DFT results

At the DFT (PBEsol) level, CsCl-type CsBr (Pm-3m) (-1.2% biaxial strain in the (110) plane) shows a density of 4.688 g/cm³, a mean distance to the nearest neighbour of 3.634 Å, a shortest distance from Br to its first shell of neighbours of 3.634 Å, a longest distance from Br to its first shell of neighbours of 3.684 Å and a strain normal to the (110) plane of 0.831 %. Measurements on unstrained CsBr (Pm-3m) find a density of 4.43 g/cm³ (298 K).
According to MACE-MPA-0 (machine-learned potential), Ag2CuSn (Pm) (remark: without LO-TO splitting) has a highest zone-center phonon frequency of 152 cm-1.
At the PET-OMat-S (machine-learned potential) level, B2 CoFe (Pm-3m) (-3.6% biaxial strain in the (001) plane) shows a volume of 11 Å³/atom. In the lab, unstrained CoFe (Pm-3m) shows a volume of 11.66 Å³/atom (diffraction).
According to DFT (PBEsol), GaAlSb2 (Pm) (-1.6% uniaxial strain along [010]) has a mean electron effective mass of 0.04 m_e.
According to DFT (r2SCAN), HfTi5N6 (P-1) (+1.2% biaxial strain in the (100) plane) has a density of states within about 0.4 eV of the Fermi level of 0.397 states/eV per atom, an energy relative to the unstrained cell of 5.667 meV/atom and a mean in-plane stress, positive in tension of 7.255 GPa.
According to DFT (PBE), Sn₂CGe (P3m1) has a density of states within about 0.4 eV of the Fermi level of 0.184 states/eV per atom.
At the optB88-vdW level, WC-type niobium mononitride (-1% isotropic strain within the (0001) plane) shows a density of states within about 0.2 eV of the Fermi level of 0.110 states/eV per atom, an energy relative to the unstrained cell of 5.111 meV/atom and a mean in-plane stress, positive in tension of -7.579 GPa.
At the rSCAN level, niobium stannide (Nb₃Sn) (Pm3̄m) (P = 3 GPa) shows a density of states within about 0.2 eV of the Fermi level of 0.936 states/eV per atom and a mean Fermi velocity of 3.086 10⁵ m/s.
According to DFT (PBEsol), ordered ZnS₀.₅Se₀.₅ (Pmn2₁) (+0.8% isotropic strain within the (010) plane) has a volume of 21 Å³/atom.
At the SevenNet-0 (machine-learned potential) level, Ca3Ru2O7 (I4/mmm) shows a lowest optical phonon at the zone centre (negative if imaginary) of -145.0 cm⁻¹.
At the DFT (PBEsol) level, B1 zinc(II) oxide (-1% strain applied along the [110] axis) shows a density of 6.947 g/cm³, a mean distance to the nearest neighbour of 2.128 Å, a shortest distance from O to its first shell of neighbours of 2.128 Å, a longest distance from O to its first shell of neighbours of 2.148 Å and a mean transverse strain of 0.333 %. Measurements on unstrained ZnO (rock salt, Fm-3m) find a density of 6.91 g/cm³.
At the DFT (PBEsol) level, Ce₃ZrO₈ (C2/m) (remark: doubtful) shows a mean electron effective mass of 7.22 m_e.